* ruthenium nickel silicide RuNiSi, slab cut parallel to the (001) plane, about 10 Å thick (on the ordered crystal's own axes): r²SCAN work function φ 4.7 eV
* rhombohedral Ni3S2: WC density of states within about 0.2 eV of the Fermi energy 0.399 states/eV per atom
* Ag3PSe4 (space group Pmn2_1, orthorhombic), (100) slab, 15.7 Å film: HSE12 E_vac − E_CBM 3.9 eV
* LiV3O8 (space group P21/m), P substituting for V (5-fold site), 1 in 12: HSE calculated maximum gap around the Fermi energy 2.894 eV, calculated energy separation between the highest filled and lowest empty states 2.894 eV
* Nb-Mo-Fe compound Nb5Mo4Fe (space group P4/mmm, tetragonal): r²SCAN (remark: doubtful: it includes the strain energy of another functional's geometry) E_form -0.1 eV per atom
* Cu-Al compound CuAl5 (space group Pmmm, orthorhombic): rev-vdW-DF2 density of states within about 0.2 eV of the Fermi energy 0.347 states/eV per atom
* Ti-Pd compound Ti2Pd3 (space group C2/m, monoclinic), substitutional Cd impurity at the Ti site (CdTi), 1 in 12: r²SCAN+D3(BJ)-ATM density of states within about 0.4 eV of the Fermi energy 0.703 states/eV per atom
* sillimanite (Al2SiO5) (space group Pnma, orthorhombic), substitutional Cu impurity at the Al site (CuAl) (6-fold site), 1 in 8: HISS calculated maximum gap around the Fermi energy 4.312 eV, calculated energy separation between the highest filled and lowest empty states 3.305 eV, total spin moment ms of the cell 2 Bohr magnetons, maximum local spin moment 1.226 Bohr magnetons [observed: undoped Al2SiO5 (Pnma): band gap 9.1 eV (single crystal, XPS valence edge plus core-level electron energy loss onset)]